Computed values

Crystal	Space group	Case	Method	Result	observed
HfNbN2	P-6m2	O substituting for N, 1 in 18	PBEsol	a-axis lattice constant 3.018 Å; lattice parameter c 5.511 Å; avg. dopant–NN distance (6 neighbors) 2.260 Å; relative variation of the volume per atom 0.145 %	-
ordered In0.5Al0.5Se	-	ultrathin sheet	PBE	a-axis lattice constant 3.917 Å; mean nearest-neighbor separation 2.580 Å; thickness d from the bottommost to the topmost atom 5.157 Å; average distance from Al to its 4 nearest neighbors 2.558 Å	-
SrCdGeTe4	-	(100) film, about 13 Å thick (on the ordered crystal's own axes)	PBE	a-axis lattice constant 6.987 Å; b-axis length 8.396 Å; mean nearest-neighbor separation 2.783 Å; thickness d from the bottommost to the topmost atom 11.55 Å	-
NbS2Se6W3	P3m1	Te_Se (site 1 of 6), 1/18 substitution	r2SCAN+D3(BJ)	a-axis lattice constant 3.310 Å; lattice parameter c 25.76 Å; avg. dopant–NN distance (3 neighbors) 2.705 Å; relative variation of the volume per atom 1.077 %	-
BaO6PbZr2	Pmm2	F_O (4-fold site), 16.7% F substitution	PBE	a-axis lattice constant 4.188 Å; b-axis length 8.424 Å; lattice parameter c 4.335 Å; avg. dopant–NN distance (2 neighbors) 2.196 Å; relative variation of the volume per atom 0.871 %	-
CoSi4W	P4/mmm	Ni_Co, 1/4 substitution	PBEsol	a-axis lattice constant 3.533 Å; lattice parameter c 6.701 Å; avg. dopant–NN distance (8 neighbors) 2.310 Å; relative variation of the volume per atom 0.351 %	-
rock salt tin(II) selenide	-	-	PBEsol	a-axis lattice constant 5.942 Å; ρ 6.259 g cm⁻³; mean nearest-neighbor separation 2.971 Å; minimum distance between any two atoms 2.971 Å	a = 6.02 Å (cF8); SnSe (orthorhombic, Pnma): density = 6.179 g/cm³ (300 K)
TiRuO4	P-421m	-	PBE	a-axis lattice constant 4.665 Å; lattice parameter c 5.879 Å	-
cobalt ferrite (CoFe2O4)	Fd-3m	-	PBEsol	a-axis lattice constant 8.016 Å	a = 8.39 Å (spinel)
ordered ZnS0.8Te0.2	I-4m2	-	PBEsol	a-axis lattice constant 3.905 Å; lattice parameter c 27.32 Å	-
AuPd	R-3m	Ag_Pd, in-plane biaxial strain of +0.8%, (0001) orientation (pseudocubic {111}), 1-in-16 substitution	PBEsol	a-axis lattice constant 2.840 Å; lattice parameter c 13.62 Å; avg. dopant–NN distance (12 neighbors) 2.833 Å; relative variation of the volume per atom 0.078 %	-
TaWMoP3	Amm2	-	PBEsol	a-axis lattice constant 3.214 Å; b-axis length 3.235 Å; lattice parameter c 16.85 Å	-
rhombohedral antimony	-	-	PBEsol	a-axis lattice constant 4.327 Å; lattice parameter c 11.05 Å	a = 4.31, c = 11.279 Å (arsenic structure, 299 K, X-ray diffraction)
ordered ZnSe0.25S0.75	P-43m	Ga_Zn, 1/16 substitution	PBEsol	a-axis lattice constant 5.452 Å; avg. dopant–NN distance (4 neighbors) 2.467 Å; relative variation of the volume per atom 1.308 %	-
AlGaInSb3	P3m1	Mg_Al, 1/4 substitution	PBEsol	a-axis lattice constant 4.432 Å; lattice parameter c 10.95 Å; avg. dopant–NN distance (4 neighbors) 2.751 Å; relative variation of the volume per atom 0.683 %	-
AgC2ZnZr	I-4m2	-	PBE	a-axis lattice constant 4.057 Å; lattice parameter c 11.63 Å; ρ 5.004 g cm⁻³; mean nearest-neighbor separation 2.130 Å; minimum distance between any two atoms 2.092 Å	-
ordered Hf0.25Ti0.75N	R-3m	Sn_Ti (site 2 of 2), 1/12 substitution	PBE	a-axis lattice constant 3.100 Å; lattice parameter c 29.96 Å; avg. dopant–NN distance (6 neighbors) 2.190 Å; relative variation of the volume per atom 2.331 %	-
As4Sc3Th	Pm-3m	La_Th, 1/4 substitution	r²SCAN	a-axis lattice constant 5.686 Å; avg. dopant–NN distance (6 neighbors) 2.857 Å; relative variation of the volume per atom 0.331 %	-
Ge2O6Sn	C2	Ag_Sn, 1/4 substitution	r²SCAN	a-axis lattice constant 8.800 Å; b-axis length 4.943 Å; lattice parameter c 6.011 Å; avg. dopant–NN distance (4 neighbors) 2.014 Å; relative variation of the volume per atom -1.299 %	-
vanadium aluminum carbide MAX phase	-	-	PBE	a-axis lattice constant 2.914 Å; lattice parameter c 13.15 Å; ρ 4.839 g cm⁻³; mean nearest-neighbor separation 2.202 Å; minimum distance between any two atoms 2.022 Å	a = 2.91, c = 13.19 Å (MAX phase), density = 4.81 g/cm³ (polycrystal)
Fe3NiO4	Pmmm	Ga_Fe (site 1 of 2), +1% biaxial strain in the (001) plane (cubic {110}), 8.33% Ga substitution	PBEsol	a-axis lattice constant 3.035 Å; b-axis length 4.272 Å; lattice parameter c 5.869 Å; avg. dopant–NN distance (6 neighbors) 2.002 Å; relative variation of the volume per atom -0.012 %	-
calcium selenite (CaSeO3)	Pnma	-	PBE	a-axis lattice constant 6.516 Å; b-axis length 8.498 Å; lattice parameter c 5.424 Å; ρ 3.694 g cm⁻³; mean nearest-neighbor separation 1.866 Å; average distance from Se to its 3 nearest neighbors 1.741 Å	-
ordered Na0.5Li2.5P	P3m1	-	PBEsol	a-axis lattice constant 4.301 Å; lattice parameter c 8.029 Å; ρ 1.544 g cm⁻³; mean nearest-neighbor separation 2.528 Å; minimum distance between any two atoms 2.484 Å	-
In3O6Sc	R3	-	PBEsol	a-axis lattice constant 5.464 Å; lattice parameter c 14.50 Å; ρ 6.449 g cm⁻³; mean nearest-neighbor separation 2.104 Å; average distance from In to its 6 nearest neighbors 2.197 Å	-
C15 NbCr2	Fd-3m	-	PBEsol	a-axis lattice constant 6.868 Å	a = 6.95 Å (MgCu2 type)
ordered Zn0.5Cd0.5GeP2	I-4	Au_Cd, 1/4 substitution	PBEsol	a-axis lattice constant 5.525 Å; lattice parameter c 10.88 Å; relative variation of the volume per atom -0.941 %	-
BSn2Ti6	P-62m	Ga_Sn, 1/6 substitution	PBE	a-axis lattice constant 7.132 Å; lattice parameter c 3.419 Å; avg. dopant–NN distance (9 neighbors) 2.791 Å; relative variation of the volume per atom -1.540 %	-
AlBN2	Cm	substitutional Zn on the B site (site 3 of 3), 16.7% Zn doping	PBE+D3(BJ)	a-axis lattice constant 9.463 Å; b-axis length 2.866 Å; lattice parameter c 8.295 Å; avg. dopant–NN distance (4 neighbors) 1.950 Å; relative variation of the volume per atom 5.699 %	-
AlIn2N3	P3m1	Ge_N (next to 4 In), 16.7% Ge substitution	r²SCAN	a-axis lattice constant 3.340 Å; lattice parameter c 9.468 Å; avg. dopant–NN distance (4 neighbors) 2.890 Å; relative variation of the volume per atom 10.15 %	-
ordered AlP0.5Sb0.5	P-4m2	-	PBE	a-axis lattice constant 4.140 Å; lattice parameter c 5.877 Å	-
copper indium oxide (CuInO2)	P63/mmc	Sn_In, biaxial ε∥ = -3.6% on (0001), 25% Sn	PBEsol	a-axis lattice constant 3.181 Å; lattice parameter c 11.94 Å; avg. dopant–NN distance (6 neighbors) 2.207 Å; relative variation of the volume per atom 1.182 %	-
orthorhombic PtSi	Pnma	-	r²SCAN	a-axis lattice constant 5.614 Å; b-axis length 3.612 Å; lattice parameter c 5.948 Å	a = 5.61, b = 3.6, c = 5.95 Å (powder, X-ray diffraction, on the paper's own axes)